MgSn3Se4 [Cmmm] | DFT (PBEsol) | G_VRH 28.82 GPa | VRH Young's modulus 74.11 GPa | Poisson's ratio (Voigt–Reuss–Hill average) 0.286 | aggregate compressional wave velocity VP 4.081 km/s | vt (polycrystal) 2.235 km/s | Debye temperature (elastic) 253.5 K
InAl4P4As [R3m], +1% [1-100] uniaxial strain | DD-RSH-CAM+SOC | calculated lowest direct band-gap energy E_dir 2.771 eV
CsRbAsBr5 [Imm2] | PET-OMat-S (machine-learned potential) | G_VRH 4.25 GPa | VRH Young's modulus 10.85 GPa | maximum zone-centre vibrational frequency of the computational cell 260.9 cm^-1 | mixing enthalpy with respect to I4mm Cs2AsBr5 and I4mm Rb2AsBr5 2.088 meV per atom | Poisson's ratio (Voigt–Reuss–Hill average) 0.276 | aggregate compressional wave velocity VP 1.987 km/s
Lu2WMo [P4mm] | DFT-LDA | N(E) within ~0.2 eV of EF 0.804 states/eV per atom | ⟨vF⟩ 3.655 10⁵ m/s
V2MoO8 [Cmm2], -1% [001] uniaxial strain | CHGNet 0.3.0 (machine-learned potential) | atomic volume 13.6 Å³/atom [lab value: unstrained V2MoO8 (Cmm2): volume = 13.18 Å³/atom (diffraction)]
RbB2NbO6 [R-3] | N12 | E_form -2.55 eV/atom
Cs2PdSe2 [Immm] | GW (G0W0@r2SCAN) | calculated bandgap 2.14 eV
ScYN2 [P4/nmm] | B1WC | calculated lowest direct band-gap energy E_dir 1.037 eV
Cd4SSe2Te [Cm] | HSE06 hybrid DFT | E_form -0.71 eV/atom
HfNiAs [P63/mmc] | MS-PBEl | atomic volume 15.5 Å³/atom
Na2BaSrP2 [P-4m2] | PET-OMAD-S (machine-learned potential) | G_VRH 9.68 GPa | VRH Young's modulus 26.30 GPa | c11 43.25 GPa | c12 28.86 GPa | c13 19.48 GPa | c33 57.14 GPa
HfZrPt2Ga4 [Amm2], at a pressure of 8 GPa | DFT (PBEsol) (remark: without LO-TO splitting) | highest phonon wavenumber at q = 0 (without LO–TO splitting) 273 cm^-1
Zr2Rh2BiSb [P-4m2] | PET-OMat-S (machine-learned potential) | mixing enthalpy with respect to F-43m ZrRhSb and F-43m ZrRhBi 2.648 meV per atom
Ga5AlSb5As [P3m1] | r2SCAN meta-GGA | atomic volume 27.8 Å³/atom
Ba2Rh2Si3Ge3 [C2] | MACE-MPA-0 (machine-learned potential) | atomic volume 20.9 Å³/atom
YRu [P63/mmc] | optPBE-vdW (remark: without LO-TO splitting) | highest phonon wavenumber at q = 0 (without LO–TO splitting) 303 cm^-1
Mg3Hf4Zr2 [P-1] | PET-OMAD-S (machine-learned potential) | atomic volume 22.2 Å³/atom
Hg2Ag3 [C2/m] | DFT (PBEsol) | atomic volume 18.3 Å³/atom
TiZrVSe6 [R3], at the lattice parameters of TiZrSnSe6 | rVV10 | magnetic moment 0.13 Bohr magnetons per atom
Se [Cmme] | r2SCAN+D3(BJ) (remark: without LO-TO splitting) | highest phonon wavenumber at q = 0 (without LO–TO splitting) 395 cm^-1 [lab value: Se (trigonal, P3121): highest zone-centre phonon = 233 cm⁻¹ (vibrational spectroscopy)]
CuFeSb [P4/nmm] | PET-OMat-S (machine-learned potential) | c44 47.38 GPa | Poisson's ratio (Voigt–Reuss–Hill average) 0.298 | aggregate compressional wave velocity VP 4.233 km/s | vt (polycrystal) 2.271 km/s | Debye temperature (elastic) 299.7 K
Zn2Hg2SSe2Te [Pmm2] | HSE06 hybrid DFT | mixing enthalpy with respect to Pmm2 Hg4SSe2Te and Pmm2 Zn4SSe2Te 15.51 meV per atom
Sc2InAlN4 [P3m1], at the lattice parameters of Sc2GaAlN4 | r2SCAN meta-GGA | frequency of the lowest Γ-point optical mode (negative values denote imaginary frequencies) 77.14 cm^-1
Ta3AlC [Cmcm] | vdW-DF | N(E) within ~0.2 eV of EF 0.371 states/eV per atom
Ag2SnSeTe2 [Cmc21] | DFT-LDA (remark: doubtful: the gap is so narrow that the bands may be crossed or inverted) | calculated lowest direct band-gap energy E_dir 0.045 eV
Mg2CdZnTe4 [Cm], +0.75% [010] uniaxial strain | DD-RSH-CAM | calculated lowest direct band-gap energy E_dir 2.722 eV
Ca2Au2AsSb [P3m1] | DFT (PBEsol) | a-axis lattice constant 4.519 Å | lattice constant c 7.719 Å | calculated density 8.158 g/cm3 | average nearest-neighbor distance 2.797 Å
AlAsO4 [Cmcm] | DFT (PBEsol) | G_VRH 71.82 GPa | VRH Young's modulus 176.6 GPa | Poisson's ratio (Voigt–Reuss–Hill average) 0.229 | aggregate compressional wave velocity VP 6.879 km/s | vt (polycrystal) 4.077 km/s
AuPd3 [I4/mmm], on the lattice of AuCu3 | DFT (PBEsol) | N(E) within ~0.2 eV of EF 1.278 states/eV per atom | ⟨vF⟩ 3.162 10⁵ m/s | isotropically averaged Drude plasma energy 6.372 eV | ħω_p,ab 6.596 eV | unscreened plasma frequency along c 5.896 eV | direction-averaged resistivity scaling figure of merit (ρ0λ) 6.344 10⁻¹⁶ Ω m²
RuCd2 [I4/mcm] | GAM | N(E) within ~0.4 eV of EF 0.719 states/eV per atom
Cs2ZnCl2F3 [Cmmm] | SevenNet-l3i5 (machine-learned potential) | Debye temperature (elastic) 178.2 K
LiHg2TlTe2Se2 [C2] | r2SCAN meta-GGA | Te-site bond length averaged over the 4 nearest neighbours 2.824 Å